First-principles data

With PET-MAD-S 1.6 (machine-learned potential), we obtain for UCoGa5 in P4/mmm, No. 123 (+1.5% biaxial strain in the (001) plane) an atomic volume of 16.9 A^3/atom. Experiment gives unstrained UCoGa5 (P4/mmm) a volume of 17.24 Å³/atom (diffraction). Calculations on Cd2Hg2S3Se in Pm, No. 6 (-1.5% biaxial strain in the (010) plane) with PET-MAD-S 1.6 (machine-learned potential) yield an atomic volume of 26.2 A^3/atom. With r2SCAN, we obtain for K2Ag2TiSe4 in C222, No. 21 an atomic volume of 28.0 A^3/atom. With r2SCAN, we obtain for Mn3N in P6322, No. 182 an atomic volume of 11.5 A^3/atom. Calculations on ZrTaAg8 in C2/m with MS-B86bl yield an atomic volume of 17.5 A^3/atom. Calculations on C8H4Cl2N2 in C2/c, No. 15 with rVV10 yield an atomic volume of 11.9 A^3/atom. Measurements on C8H4Cl2N2 (C2/c) find a volume of 12.25 Å³/atom (120 K, diffraction). With PBEsol, we obtain for Ga5In3N5As3 in Pm, No. 6 an atomic volume of 17.0 A^3/atom. With PBEsol, we obtain for rutile-type zirconium oxide an atomic volume of 12.7 A^3/atom. When ZrO2 (P21/c) is measured, the volume is 11.70 Å³/atom (diffraction). With r²SCAN+D3(BJ), we obtain for In2Te2S3 in C2/m, No. 12 an atomic volume of 28.3 A^3/atom. Calculations on HfTa3V4 in Cmmm, No. 65 with PBEsol yield an atomic volume of 15.8 A^3/atom. With r2SCAN, we obtain for Mo5Co in C2/m an atomic volume of 14.9 A^3/atom. Calculations on Ti2Pt3Ni3 in Pmmm, No. 47 (-0.5% uniaxial strain along [010]) with PET-OMat-S (machine-learned potential) yield an atomic volume of 13.6 A^3/atom. With r2SCAN, we obtain for Y4SeO2 in R-3m, No. 166 an atomic volume of 19.6 A^3/atom. Calculations on Ga6P2AsSb3 in P3m1 with SevenNet-l3i5 (machine-learned potential) yield an atomic volume of 25.5 A^3/atom. Calculations on 1T-titanium disulphide (-1% uniaxial strain along [0001]) with rev-vdW-DF2 yield an atomic volume of 18.5 A^3/atom. In experiments on unstrained TiS2 (P-3m1), the volume is 18.96 Å³/atom (diffraction). With PET-MAD-S 1.6 (machine-learned potential), we obtain for BaSrAl2F10 in C2, No. 5 an atomic volume of 14.7 A^3/atom. Calculations on C16H4Cl4N4 in P-1, No. 2 with rVV10 yield an atomic volume of 12.4 A^3/atom. Measurements on it find a volume of 12.89 Å³/atom (296 K, diffraction). With HSE06, we obtain for In4Al2PAs5 in P3m1 an atomic volume of 26.0 A^3/atom. Calculations on Ti2S2TeSe in Pmc21, No. 26 with r²SCAN+D3(BJ) yield an atomic volume of 22.2 A^3/atom. With HSE06, we obtain for Mg3ZnSTeSe2 in Amm2, No. 38 an atomic volume of 26.2 A^3/atom. Calculations on C2H8MgN2O4S2 in P21/c, No. 14 (at 2 GPa) with SevenNet-l3i5+D3(BJ) (machine-learned potential) yield an atomic volume of 10.7 A^3/atom. Measurements on C2H8MgN2O4S2 (P21/c) at ambient pressure find a volume of 12.83 Å³/atom (diffraction). Calculations on ZrAu3 in Pmmn, No. 59 with MACE-MPA-0 (machine-learned potential) yield an atomic volume of 18.6 A^3/atom. Calculations on iron palladium in R-3m, No. 166 with PBEsol yield an atomic volume of 13.3 A^3/atom. With r2SCAN, we obtain for Sr3CoN3 in Cmcm, No. 63 an atomic volume of 17.8 A^3/atom. With r2SCAN, we obtain for NpB2 in P6/mmm an atomic volume of 11.5 A^3/atom. Experimentally, it has a volume of 11.49 Å³/atom (diffraction). With r²SCAN+SOC, we obtain for Fr3HBr2 in P-3m1 an atomic volume of 46.0 A^3/atom. With PET-OMAD-S (machine-learned potential), we obtain for RbCl3 in R-3m an atomic volume of 42.1 A^3/atom. Calculations on Y4Au4SiGe3 in Cm, No. 8 (-1.2% biaxial strain in the (010) plane) with HSE06 yield an atomic volume of 20.3 A^3/atom. With r2SCAN, we obtain for Fr2KGaCl6 in Fm-3m an atomic volume of 31.2 A^3/atom. Calculations on Sc2FeCo in P4/mmm, No. 123 with PBEsol yield an atomic volume of 14.5 A^3/atom. Calculations on WCo2Pt in P4/mmm, No. 123 with r²SCAN-L yield an atomic volume of 12.9 A^3/atom. Calculations on SrEu4Mg in P4/mmm, No. 123 with MACE-MPA-0 (machine-learned potential) yield an atomic volume of 42.0 A^3/atom.